GGA-PBEsol predicts that the (11-20) surface of InS2Tl-II (R-3m) (7.7 Å slab) has a computed energy band gap of 0.93 eV. Experimentally, bulk InS2Tl (C2/c) has a band gap of 2.2 eV (indirect).
GGA-PBE gives CGe4Si3Sn2 (P3m1) a computed energy band gap of 0.00 eV.
GGA-PBE predicts that a (110) film of ZnCdO2 (about 9 Å thick ({100} on the underlying cubic axes), with Sr for the outermost Cd) has a computed energy band gap of 0.00 eV.
HSE06 hybrid DFT gives CaO6SnSrTi (Pmmm) a computed energy band gap of 4.42 eV.
HSE06+D3(BJ) gives the (010) surface of GeN2Sn (Ima2) (7.7 Å slab) a computed energy band gap of 2.09 eV.
PBE0@PBE gives the (110) surface of cadmium telluride (CdTe) (14.0 Å slab) a computed energy band gap of 2.47 eV. Experimentally, bulk CdTe (cubic, F-43m) has a band gap of 1.45 eV.
GGA-PBE predicts that the (100) surface of BiSbSe3 (Pnma) (17.4 Å slab) has a computed energy band gap of 0.94 eV.
r²SCAN+D3(BJ) predicts that the (100) surface of hafnium oxide (HfO2) (P42/nmc) (8.9 Å slab) has a computed energy band gap of 3.76 eV. When bulk HfO2 (monoclinic, P21/c) is measured, the band gap is 5.7 eV.
HSE06 hybrid DFT gives the (11-20) surface of CdHgSTe (P3m1) (8.7 Å slab) a computed energy band gap of 1.88 eV.
GW (G0W0@PBE) gives scandium aluminum indium nitride (ScAl2InN4) (Cmmm) a computed energy band gap of 2.62 eV.
HSE06@PBE gives a sheet of 3R-MoSSe (R3m) (2 layers) a computed energy band gap of 1.41 eV. Experiment gives MoSSe (P3m1) an optical gap of 1.78 eV (film, 1 layer, 0 K, photoluminescence of the neutral exciton).
HSE06 hybrid DFT gives the (100) surface of BaHCl (P4/nmm) (6.6 Å film) a computed energy band gap of 4.20 eV.
revPBE predicts that TlInF6 (R-3) has a computed energy band gap of 2.77 eV.
HSE06@PBE gives the (010) surface of indium gallium phosphide (InGa2P3) (Imm2) (17.7 Å slab) a computed energy band gap of 1.49 eV.
RPBE+D3 gives a (001)-cut slab of O2Si (around 9 angstroms thick, outermost oxygen swapped out for selenium) a computed energy band gap of 2.51 eV.
HSE06@PBE gives 2H-AlP a computed energy band gap of 2.68 eV. Experiment gives AlP (F-43m) a band gap of 2.45 eV (300 K, indirect absorption edge).